DFT results

marcasite-type FeSe₂ [Pnnm], P = 4 GPa; GGA-PBEsol; cell volume per atom 15.5 Å^3/atom; vs experimental value: FeSe2 (Pnnm) at ambient pressure: volume = 16.48 Å³/atom (50 K, diffraction)
MgZrIrMn [F4̄3m]; GGA-PBEsol; B_0 126 GPa
HfTi₂N [Cmmm]; HSE; B_0 166 GPa
In₆PBi₄Sb [P3m1]; GGA-PBEsol; cell volume per atom 35.1 Å^3/atom
InBNAs [R3m], sheared by +3% between the [11̄00] and [0001] axes; r²SCAN; nearest-neighbor distance averaged over all atoms 1.836 Å; shortest In–X distance (X in the first shell) 2.169 Å; maximum distance from In to its first-shell neighbors 2.177 Å
Nb₄Mo₃Ir [Pmmm]; GGA-PBEsol (remark: without LO-TO splitting); maximum zone-center phonon frequency (no LO-TO splitting) 258 cm⁻¹
ordered Sc₀.₂Ga₀.₈N [I4/m]; LDA; calculated bandgap 1.39 eV
BaWF₆ [Fm3̄m], -1% uniaxial deformation along [001]; vdW-DF3-opt1; cell volume per atom 23.3 Å^3/atom
orthorhombic BaSi2 [Pnma], +0.5% uniaxial strain along [001]; r²SCAN; maximum distance from Si to its first-shell neighbors 2.416 Å; average Poisson strain -0.148 %
Be4SeO3 [P-43m]; LDA; birefringence (n_e − n_o) 0.000
ordered CaS₀.₂₅Se₀.₇₅ [Cmmm]; r²SCAN; static k value 11.2
ordered Sn₀.₅Ge₁.₅C [P3m1]; PET-OMAD-S (machine-learned potential); B_0 102 GPa
InGaPAs [P222₁]; BLYP; cell volume per atom 26.8 Å^3/atom
CdHg₂MgSSe₃ [Pm]; PET-OMat-S (machine-learned potential); isotropic aggregate V_S 1.604 km/s; θ_D from the mean sound velocity 175.6 K
Ti₄Zn [I4/mmm]; LDA; DOS within ~0.2 eV of E_F 1.339 states/eV per atom
NiPt5Co2 [I4/mmm]; EAM (force field); cell volume per atom 13.4 Å^3/atom